Calculated properties

We ran PBE on TaNb3As2P2 (space group Cm) (remark: doubtful: it includes the strain energy of another functional's geometry) and found that its formation energy is -0.8 eV per atom.
We ran PBEsol on Al substituting for Ga in Sc2InGaO6 (space group R3) (1 in 4) and found that its unit cell dimension a is 5.276 Å, its c-axis length is 14.11 Å, its avg. dopant–NN distance (6 neighbors) is 1.959 Å and its relative variation of the volume per atom is -0.776 %.
When IrNi3 (space group R-3m) is calculated with optB88-vdW, the theoretical VBM–CBM gap is 0.0 eV.
We ran PBE on a Te(Sb)^0 center (next to 6 Se) in a sheet of Sb3GaSe4Te2 (20-atom supercell) (remark: doubtful) and found that its vacuum work function is 4.4 eV.
When a Fe(Ga) center in gallium arsenide (space group P3m1) (1 out of 18) is calculated with SevenNet-0 (machine-learned potential), the energy of substitution is 1.6 eV.
When the (100) surface of HfTiO4 (space group P-421m) (9.3 Å film) is calculated with LDA, the ionization energy is 7.9 eV.
We ran HSE06 on a 2D sheet of Ge2Sc2Se5 (space group P-3m1) (layer count 2) and found that its theoretical VBM–CBM gap is 1.3 eV.
When the (100) surface of Ga2O3 (C2/m) is measured, the electron affinity is 4 eV (single crystal, (100) face, photoemission spectroscopy). When a monoclinic gallium oxide(100) slab (film 6.1 angstroms in thickness) is calculated with PBE+D4, the conduction band minimum below the vacuum level is 5.1 eV.
When a V(Ge)^0 center (3-fold site) in SnSi4C3Ge2 (space group P3m1) (30-atom supercell, elemental reference states) is calculated with PET-OMAD-S (machine-learned potential), the defect formation energy is -0.6 eV.
We ran PBE+D3(BJ) on HfZr2TaS8 (space group P2) (remark: doubtful) and found that its mean density of states in a window of roughly ±0.4 eV centred on E_F is 0.282 states/eV per atom.
When a 2D sheet of yellow thallium iodide (layer count 2) is calculated with LDA, the cleaving energy is 0.4 J/m2.
When Hf3ZrPt4Ge4 (space group P-43m) is calculated with PBEsol, the aggregate compressional wave velocity V_P is 4.514 km/s, the shear sound speed (polycrystalline) is 2.309 km/s and the Debye temperature from elastic constants is 288.4 K.
When AgAl (space group R-3m) is calculated with PW91, the mean density of states in a window of roughly ±0.2 eV centred on E_F is 0.291 states/eV per atom.
We ran HSEsol on a 2D sheet of ScFeCl6 (space group R3) (1-layer slab) and found that its magnetic moment per atom is 0.6 μB/atom.
We ran PBE on wurtzite-stannite Cu2MnSiS4 and found that its theoretical VBM–CBM gap is 0.7 eV.
When a Ge3SSeTe(010) slab (space group Cm) (film 8.0 angstroms in thickness) is calculated with RPBE, the ionization energy is 4.9 eV.
When a 2D sheet of ordered Hf0.5Zr0.5O2 (space group C2/m) (1-layer slab) is calculated with rVV10, the ionization energy is 8.0 eV.
When a Ga(Ge) center in ordered Si0.5Ge0.5O2 (space group Cmmm) (-2.25% equibiaxial strain parallel to (001), a {001} plane of the underlying tetragonal lattice, Ga doping level 25%) is calculated with PBEsol, the unit cell dimension a is 5.926 Å, the b lattice parameter is 5.991 Å, the c-axis length is 2.837 Å, the avg. dopant–NN distance (6 neighbors) is 1.910 Å and the relative variation of the volume per atom is 0.435 %.
We ran r2SCAN on a thortveitite-type magnesium pyroarsenate(110) slab (space group C2/m) (film 5.2 angstroms in thickness) and found that its ionization energy is 8.0 eV.
When a H(i)^0 center in Si3Ge2Sn (space group P3m1) (24-atom supercell, elemental reference states) is calculated with PET-OMat-S (machine-learned potential), the defect formation energy is 1.2 eV.
We ran r2SCAN on Ag substituting for Pt (6-fold site) in BaPt5 (space group P6/mmm) (10% Ag) and found that its unit cell dimension a is 5.589 Å, its c-axis length is 4.348 Å, its avg. dopant–NN distance (6 neighbors) is 2.743 Å and its relative variation of the volume per atom is 1.005 %.
We ran PBE on a Bi(Sb) center (site 4 of 4) in ordered Ba0.5Ca0.5Sb2 (space group Pm) (1 out of 16) and found that its mean density of states in a window of roughly ±0.4 eV centred on E_F is 0.285 states/eV per atom.
When a (001) film of TiRuSi (about 7 Å thick (on the ordered crystal's own axes), with Al for the outermost Si) is calculated with LDA, the mean density of states in a window of roughly ±0.2 eV centred on E_F is 0.849 states/eV per atom.
When SiGe2N4 (space group I-42d) is calculated with r2SCAN, the unit cell dimension a is 6.728 Å and the c-axis length is 6.610 Å.